DFT results

Within r²SCAN, TaVN2 [#187] (6 GPa) is found to have a ΔV/V_0 of -1.673 %.
Within PBE+D3(BJ), W2S3Te [#156] is found to have a cell volume per atom of 18.9 A^3/atom.
Within PBE, LaYAl2O6 [#123] (5 GPa) is found to have a ΔV/V_0 of -2.387 %.
Within PBE+D3(BJ), Ta2WS6 [Cm] is found to have a minimum first-shell distance around S of 2.418 Å and a d_max from S to its first coordination shell of 2.460 Å.
Within PET-OMAD-S (machine-learned potential), BaPbHf2O6 [#123] (-0.8% (001) biaxial strain) is found to have a cell volume per atom of 13.9 A^3/atom.
Within GFN1-xTB (tight binding), B20 CoSi [P213] (+1% biaxial strain in the (001) plane) (remark: without LO-TO splitting) is found to have a top zone-centre optical mode of 405 cm⁻¹. In experiments on unstrained CoSi (B20 cubic, P213), the highest zone-centre phonon is 423.4 cm⁻¹ (single crystal, 40 K, inelastic neutron scattering).
Within LDA, MoReS2Se2 [#8] is found to have an electronic DOS in a window of about ±0.4 eV centered on the Fermi energy of 0.401 states/eV per atom.
LaCeB6C6 [#160] was studied in PBEsol, where its density ρ equals 5.127 g/cm³, its mean NN distance equals 1.674 Å, its lattice constant a equals 6.079 Å, its c-axis length equals 12.63 Å and its avg. NN distance at the Ce site (6 neighbors) equals 2.604 Å.
NiO [R-3m] (+3% uniaxial strain along [11-20], other dimensions held) was studied in PBEsol, where its net magnetic moment μ equals 0.00 Bohr magnetons per atom.
Fe2GeS2Se [Pc] was studied in AM05, where its theoretical E_g (direct) equals 0.333 eV.
Within PBEsol, MgCdTe2 [#160] is found to have an electron band mass of 0.11 m_0.
Within WC, TiTa2Nb3N6 [Cm] (+6.75% shear strain between [001] and [010]) is found to have an electronic DOS in a window of about ±0.4 eV centered on the Fermi energy of 0.365 states/eV per atom.
Within SevenNet-0 (machine-learned potential), Ir3NiSi4 [#6] is found to have a formation energy per atom of -0.68 eV per atom.
MnNbAs2 [P-3m1] (-1% biaxial strain in the (0001) plane) was studied in LDA, where its electronic DOS in a window of about ±0.2 eV centered on the Fermi energy equals 0.592 states/eV per atom, its average band velocity magnitude at E_F equals 2.927 10⁵ m/s, its spin polarization ratio near the Fermi energy equals -14.39 % and its maximum atom-resolved spin moment equals 2.008 Bohr magnetons.
Mg3Cd3S4Se2 [#8] was studied in PBEsol, where its electron band mass equals 0.26 m_0.
Within PBEsol, In2GaN3 [#119] is found to have a polycrystalline shear modulus in the Voigt-Reuss-Hill approximation of 64.32 GPa, an isotropic Young's modulus in the Voigt–Reuss–Hill (VRH) scheme of 168.6 GPa, a second-order elastic constant C11 of 255.4 GPa, a second-order elastic constant C12 of 63.56 GPa, a second-order elastic constant C13 of 124.2 GPa and a second-order elastic constant C33 of 201.5 GPa.
rock-salt NaCl [Fm-3m] was studied in HSE06, where its theoretical E_g (direct) equals 6.439 eV. As measured, it has a band gap of 8.5 eV (NaCl type).
TaSi4Ge5 [#8] was studied in PET-OMat-S (machine-learned potential), where its polycrystalline shear modulus in the Voigt-Reuss-Hill approximation equals 26.94 GPa and its isotropic Young's modulus in the Voigt–Reuss–Hill (VRH) scheme equals 71.52 GPa.
Zn2SnGeO6 [R3] (+1.5% biaxial strain in the (0001) plane) was studied in r²SCAN, where its out-of-plane strain normal to (0001) equals -1.154 %.
Within r²SCAN, alpha-WO3 [#130] is found to have a cell volume per atom of 13.5 A^3/atom. Experiment gives it a volume of 13.74 Å³/atom (diffraction).
Within PBEsol, Ni8GeSi3 [#44] (2 GPa) is found to have a cell volume per atom of 10.7 A^3/atom.
Within PBE+D3, InGaAlSb3 [#44] ([001] axis strained uniaxially by +0.5%) is found to have a cell volume per atom of 31.8 A^3/atom.
Ti2TaCo3Ge3 [#38] was studied in PET-OMat-S (machine-learned potential), where its formation energy per atom equals -0.52 eV per atom.
Within PBEsol, TlTcO4 [I41/a] is found to have a second-order elastic constant C13 of 18.82 GPa, a second-order elastic constant C33 of 33.48 GPa, a second-order elastic constant C44 of 10.97 GPa, a ν_H of 0.345, a polycrystalline longitudinal sound velocity of 2.483 km s⁻¹ and an aggregate shear-wave velocity V_S of 1.209 km s⁻¹.
Within LDA, delafossite CuAlO2 [R-3m] is found to have a formation energy per atom of -2.42 eV per atom.
Within PBEsol, chalcopyrite MgSiSb2 (remark: doubtful) is found to have a static dielectric constant of 14.8.
fcc Ag (1.5 GPa) was studied in PBE+D3(BJ), where its electronic DOS in a window of about ±0.2 eV centered on the Fermi energy equals 0.262 states/eV per atom, its average band velocity magnitude at E_F equals 14.26 10⁵ m/s, its unscreened plasma energy averaged over polarisation directions equals 9.257 eV and its mean ρ_0 × λ over crystal directions equals 8.315 10⁻¹⁶ Ω m². In the lab, Ag (Fm-3m) at ambient pressure shows a plasma energy of 8.88 eV (Drude fit to reflectance).
Within PBEsol, NbAg [P4/mmm] is found to have a bulk modulus B_0 of 166 GPa.
SiSn [R3m] was studied in PBEsol, where its lattice constant a equals 4.214 Å, its c-axis length equals 41.88 Å, its density ρ equals 4.542 g/cm³, its mean NN distance equals 2.525 Å, its minimum first-shell distance around Sn equals 2.586 Å and its d_max from Sn to its first coordination shell equals 2.806 Å.
Within SCAN, HgTe [F-43m] is found to have a cell volume per atom of 34.1 A^3/atom. When HgTe (F-43m) is measured, the volume is 33.85 Å³/atom (diffraction).
NdMn2Si2 [#139] ([001] axis strained uniaxially by +1%) was studied in PBEsol, where its mean strain normal to the load axis equals -0.290 %.
KLaHfTiO6 [F-43m] (at 9 GPa) was studied in PBEsol, where its cell volume per atom equals 12.1 A^3/atom.